Within MS2, CuSe3Br (space group Pmna, orthorhombic) is found to have a theoretical E_g^dir of 1.48 eV. columbite cobalt niobate was studied in r2SCANh, where its theoretical E_g^dir equals 3.03 eV. Ba2B6O9(OH)4 (space group P2_1, monoclinic) was studied in HSE06+D3, where its theoretical E_g^dir equals 7.37 eV. double perovskite barium zinc tungstate was studied in optB86b-vdW, where its theoretical E_g^dir equals 3.13 eV. mercury(II) chloride (HgCl2) (space group Pnma, orthorhombic) was studied in RPBE (remark: it relaxed far from the starting structure), where its theoretical E_g^dir equals 3.43 eV. In the lab, it shows a band gap of 4.4 eV. Within optB86b-vdW, calcium tetraborate (CaB4O7) (space group P2_1/c, monoclinic) is found to have a theoretical E_g^dir of 5.79 eV. Within B3LYP, trigonal magnesium antimonide is found to have a theoretical E_g^dir of 2.05 eV. marcasite-type ruthenium diarsenide (r²SCAN-relaxed geometry) was studied in an optimally tuned hybrid with spin-orbit coupling, where its theoretical E_g^dir equals 1.14 eV. Cs2AgInCl6 double perovskite (space group Fm-3m) (on the r2SCAN+rVV10 structure) was studied in HSE06, where its theoretical E_g^dir equals 2.37 eV. Pb2(VO)3(SeO3)5 (space group Pnma, orthorhombic) (using the r2SCAN+U-optimized structure) was studied in r2SCAN0, where its theoretical E_g^dir equals 5.10 eV. Within HSEsol, CuMnO2 (space group C2/m) is found to have a theoretical E_g^dir of 2.63 eV. Within DD-r2SCANH with spin-orbit coupling, rock-salt RbI (space group Fm-3m) (on the r2SCAN+rVV10 structure) is found to have a theoretical E_g^dir of 6.24 eV. Experimentally, it has a band gap of 6.1 eV (rocksalt). Within PBEsol, Cs2ZnGe3Te8 (space group P2_12_12_1, orthorhombic) is found to have a theoretical E_g^dir of 0.38 eV. When it is measured, the band gap is 1.07 eV (orthorhombic). Ba3Bi2TeO9 (space group P-3c1, trigonal) was studied in BLYP, where its theoretical E_g^dir equals 2.15 eV. Within HSE06, 2H-tungsten diselenide (at the r2SCAN+rVV10 geometry) is found to have a theoretical E_g^dir of 1.94 eV. In the lab, it shows a smallest direct gap of 1.62 eV (spectroscopic ellipsometry). Within G0W0@PBE, antifluorite potassium selenide (at the r2SCAN+rVV10 geometry) is found to have a theoretical E_g^dir of 3.98 eV. potassium triborate (KB3O5) (space group P2_1/c, monoclinic) was studied in r2SCANh, where its theoretical E_g^dir equals 6.76 eV. Within HSEsol, zinc-blende AlP (space group F-43m) is found to have a theoretical E_g^dir of 4.19 eV. Experiment gives it a smallest direct gap of 3.62 eV. Within evGW0, Na2ZnGe2Se6 (space group I4/mcm) (on the r2SCAN+rVV10 structure) is found to have a theoretical E_g^dir of 3.15 eV. potassium periodate (KIO4) (space group I4_1/a, tetragonal) was studied in r2SCAN0, where its theoretical E_g^dir equals 5.84 eV. defect chalcopyrite mercury thiogallate (space group I-4, tetragonal) (r²SCAN-relaxed geometry) was studied in r2SCAN with spin-orbit coupling, where its theoretical E_g^dir equals 2.04 eV. When it is measured, the smallest direct gap is 2.84 eV (thiogallate, 300 K, optical). Within evGW0, InSb2Se4Br (space group C2/m, monoclinic) (at the r2SCAN+rVV10 geometry) is found to have a theoretical E_g^dir of 1.86 eV. Measurements on it find a band gap of 1.35 eV (UV-vis diffuse reflectance). Within r2SCAN0, spinel zinc cobaltite (using the r2SCAN+U-optimized structure) is found to have a theoretical E_g^dir of 5.46 eV. In the lab, ZnCo2O4 (Fd-3m) shows a band gap of 1.3 eV (film, x-ray photoemission and absorption with optical spectroscopy). hexagonal LaBr3 (space group P63/m) was studied in HSE06, where its theoretical E_g^dir equals 4.65 eV. Experiment gives it an optical gap of 5.4 eV (10 K, synchrotron luminescence excitation spectra).